Computed values

According to DFT-PBE, Ga9Ni2Nd3 (Immm) has an E_f of -0.56 eV/atom. According to DFT-r2SCAN, CGeSi14 (P-4m2) (remark: doubtful) has a direction-averaged hole mass m_h (harmonic mean) of 0.228 m_e. According to PBE+D3(BJ), CdCu2SiSe4 (I-4) has a direction-averaged hole mass m_h (harmonic mean) of 0.158 m_e. According to RPBE, NiPdCoMn (Pmm2) (+4.5% (001) biaxial strain) has a theoretical E_g of 0.00 eV. At the SevenNet-l3i5+D3(BJ) (machine-learned potential) level, MgSnO2 (P4mm) shows an atomic volume of 16.6 Å3/atom. At the DFT-PBEsol level, Ni4Pt3CoSi8 (Pm) shows a mean bond length between the Co site and its 10 nearest neighbours of 2.513 Å. At the revPBE level, BaCuOF (P4/nmm) shows an E_f of -2.08 eV/atom. According to DFT-PBE, Cs4HFCl2 (Cmmm) (remark: doubtful) has a direction-averaged hole mass m_h (harmonic mean) of 8.061 m_e. Experimentally, unstrained VSi2 (hexagonal, P6222) has a = 4.571 Å and a density of 4.7 g/cm³. At the DFT-PBE level, C40 VSi2 (P6422) (uniaxially strained by -1.5% along [11-20]) shows a unit-cell parameter a of 4.557 Å, a length of lattice vector c of 6.377 Å, a D_calc of 4.692 g/cc, a ⟨d_NN⟩ of 2.488 Å, a distance from vanadium to the closest atom in its first coordination shell of 2.503 Å and a longest V–X distance (X = first-shell neighbor) of 2.677 Å. According to DFT-PBE, V2ZnCdO7 (C2) (remark: doubtful) has a m_e* of 2.04 m_e. At the MACE-MPA-0 (machine-learned potential) level, ordered Mg0.5Zn0.5O (Pmn21) shows an atomic volume of 12.3 Å3/atom. At the MEAM (force field) level, Cu3Ni (R-3m) (+1% (0001) biaxial strain) shows an E_strained − E_unstrained of 2.116 meV atom⁻¹ and a ⟨σ_∥⟩ (tension positive) of 2.844 GPa. According to GFN1-xTB (tight binding), Ga5AlP4As2 (Cm) (-1.5% biaxial strain in the (100) plane) has an atomic volume of 22.3 Å3/atom. In experiments on Ru (P63/mmc), the volume is 13.55 Å³/atom (diffraction). At the DFT-PBEsol level, Ru (Im-3m) shows an atomic volume of 13.6 Å3/atom. At the PBE+D3(BJ) level, MoTiSe4 (P-6m2) (uniaxially strained by -1% along [0001]) shows a unit-cell parameter a of 3.358 Å, a length of lattice vector c of 12.35 Å, a D_calc of 6.334 g/cc, a ⟨d_NN⟩ of 2.538 Å, a distance from titanium to the closest atom in its first coordination shell of 2.536 Å and a longest Ti–X distance (X = first-shell neighbor) of 2.536 Å. According to MACE-MPA-0 (machine-learned potential), Sc5B2N7 (C2/m) (remark: without LO-TO splitting) has a highest Γ-point phonon frequency of 1105 cm-1.